Computed values

Q: What does LDA give for Na3AlF6 [P2_1/c]?
A: The high-frequency dielectric constant is 1.95.

In experiments on Ni (Fm-3m), the bulk modulus is 177.3 GPa (293 K, unmagnetised, soft).
Task: estimate the rev-vdW-DF2 result for Ni [Fm-3m].
Answer: bulk elastic modulus 211 GPa

In experiments on SrCl2 (Fm-3m), the zone-centre TO phonon is 147 cm⁻¹ (fluorite).
Q: What does HSEsol give for fluorite-type SrCl2 [Fm-3m]?
A: The zone-center transverse-optic mode frequency ωTO is 143 cm^-1.

Q: What does HSE06 give for Cs2Ba3(P2O7)2 [P2_12_12_1]?
A: The enthalpy of formation is -2.7 eV per atom.

In the lab, HfPtSn (F-43m) shows a = 6.31 Å (diffraction).
Q: What does RPBE give for half-Heusler HfPtSn?
A: The lattice parameter along the a axis is 6.428 angstrom.

When Ba2YCu4O8 (Cmmm) is measured, the volume is 13.42 Å³/atom (11 K, diffraction).
Q: What does r2SCAN+D3 give for Ba2YCu4O8 [Cmmm]?
A: The cell volume per atom is 13 Å^3/atom.

In experiments on K2SO4 (Pnma), the highest zone-centre phonon is 1146 cm⁻¹ (powder, Raman).
Q: What does PBE0 give for K2SO4 [Pnma] (remark: without LO-TO splitting)?
A: The highest optical phonon frequency at Γ is 1194 cm^-1.

Q: What does PBE+D3 give for Rb3Ti3O(PO4)3(P2O7) [Pca2_1]?
A: The cell volume per atom is 14 Å^3/atom.

As measured, Tm2ZnS4 (Pnma) has a band gap of 3.6 eV (olivine type).
Q: What does an optimally tuned hybrid give for olivine-type Tm2ZnS4 (at the r2SCAN geometry) (remark: 4f levels left out)?
A: The calculated smallest direct gap is 4.03 eV.

When GeO2 (P42/mnm) is measured, the bulk modulus is 258 GPa (rutile, K' assumed 7).
Task: estimate the PET-MAD, Reuss's bound at 300 K, on a structure that the potential relaxed and DFT didn't result for argutite (GeO2).
Answer: bulk elastic modulus 218 GPa

In experiments on AlCl3 (C2/m), a = 5.914, b = 10.234, c = 6.148 Å (diffraction structure refinement, on the paper's own axes).
Q: What does r2SCAN0 give for AlCl3 [C2/m]?
A: The lattice parameter along the a axis is 5.937 angstrom, the b lattice parameter is 10.280 angstrom, the c-axis lattice parameter is 6.377 angstrom and the lattice parameter β is 107.46 degrees.

Q: What does revPBE+D3 give for rhombohedral CsGeCl3 [R3m]?
A: The cell volume per atom is 32 Å^3/atom.

As measured, RhAl (Pm-3m) has a = 2.986 Å (CsCl type).
Q: What does revPBE give for B2 RhAl [Pm-3m]?
A: The lattice parameter along the a axis is 3.015 angstrom.

Measurements on ErPO4 (I41/amd) find a = 6.863, c = 6.007 Å (zircon).
Task: estimate the LDA result for xenotime ErPO4.
Answer: lattice parameter along the a axis 6.749 angstrom and c-axis lattice parameter 5.909 angstrom

Experimentally, YAlO3 (perovskite, Pnma) has a formation enthalpy of -1813.4 kJ/mol (298 K).
Q: What does B3LYP give for hexagonal YAlO3?
A: The enthalpy of formation is -3.6 eV per atom.

In experiments on ZnS (F-43m), the electronic permittivity is 5.13 (cubic).
Task: estimate the r2SCAN0 result for zinc-blende ZnS [F-43m].
Answer: high-frequency dielectric constant 4.89

Q: What does optB86b-vdW give for eulytine (Bi4Si3O12)?
A: The bulk elastic modulus is 68 GPa.

Experimentally, CaGeO3 (Pnma) has a = 5.261, b = 5.27, c = 7.447 Å (orthorhombic GdFeO3-type perovskite, single crystal, 300 K, Pbnm setting, single-crystal X-ray diffraction, on the paper's own axes).
Q: What does PBE+D3 give for CaGeO3 perovskite [Pnma]?
A: The lattice parameter along the a axis is 5.332 angstrom, the b lattice parameter is 7.493 angstrom and the c-axis lattice parameter is 5.286 angstrom.

In the lab, FeOCl (Pmmn) shows a formation enthalpy of -411 kJ/mol (powder, 298.15 K, HCl solution calorimetry).
Task: estimate the BEEF-vdW, with its ensemble's spread result for FeOCl [Pmmn].
Answer: enthalpy of formation -1.1 eV per atom

Task: estimate the PBE result for Pd2ZrGa [Fm-3m].
Answer: enthalpy of formation -0.7 eV per atom

In experiments on LaIn3 (Pm-3m), the Debye temperature is 168.5 K (calorimetric, from lattice specific heat above 20 K).
Q: What does B3LYP give for LaIn3 [Pm-3m]?
A: The Debye characteristic temperature is 204 K.

Q: What does r2SCAN give for CaCu5-type LaNi5?
A: The net magnetization is 0.3 μB per atom.

When YSb (Fm-3m) is measured, a = 6.165 Å (NaCl type).
Task: estimate the LAK result for rock-salt YSb [Fm-3m].
Answer: lattice parameter along the a axis 6.304 angstrom

Task: estimate the vdW-DF2 result for Tl2Hg3Te4 [C2/c].
Answer: enthalpy of formation -0.1 eV per atom

Experiment gives TaSi2 (P6422) a volume of 14.47 Å³/atom (diffraction).
Q: What does rVV10 give for hexagonal TaSi2?
A: The cell volume per atom is 15 Å^3/atom.

Task: estimate the BEEF-vdW result for CsCdAuS2 [Cmme].
Answer: enthalpy of formation -0.8 eV per atom

Task: estimate the RPBE result for triclinic Ag2Mo2O7 (remark: it relaxed far from the starting structure).
Answer: enthalpy of formation -1.4 eV per atom

Experiment gives CdS (P63mc) a band gap of 2.45 eV (298 K).
Q: What does HSE06 with spin-orbit coupling give for wurtzite CdS (using the r2SCAN-rVV10 relaxed structure)?
A: The calculated smallest direct gap is 2.21 eV.

Experimentally, CaCO3 (R-3c) has a shear modulus of 32 GPa (295 K, Voigt-Reuss-Hill average of measured elastic constants), a Young's modulus of 88.3 GPa (polycrystal, 298 K, pressed powder compact, extrapolated to zero porosity, four-point beam flexure), a Poisson's ratio of 0.314 (calcite, 298 K, Hill average of single-crystal stiffnesses, ultrasonic pulse), a C11 of 148.06 GPa (calcite, single crystal, 300 K), a C12 of 53.9 GPa (calcite) and a C13 of 50.76 GPa (calcite, single crystal, 298 K).
Task: estimate the vdW-DF2 result for calcite (CaCO3).
Answer: polycrystalline shear modulus G 33.4 GPa, Young's modulus (isotropic average) 87.7 GPa, Poisson's ratio (polycrystalline average) 0.311, elastic modulus C11 153 GPa, elastic modulus C12 58.5 GPa and elastic modulus C13 54.8 GPa

Measurements on FeSi (P213) find a smallest direct gap of 0.07 eV (cubic FeSi (B20), single crystal, 7 K, spectroscopic ellipsometry).
Task: estimate the OFR2 result for epsilon-FeSi [P2_13].
Answer: calculated smallest direct gap 0.25 eV

Q: What does QSGW give for AsI3 [R-3] (on the r2SCAN+rVV10 structure)?
A: The calculated smallest direct gap is 3.53 eV.

Q: What does B3LYP give for natisite-type Li2TiGeO5?
A: The cell volume per atom is 11 Å^3/atom.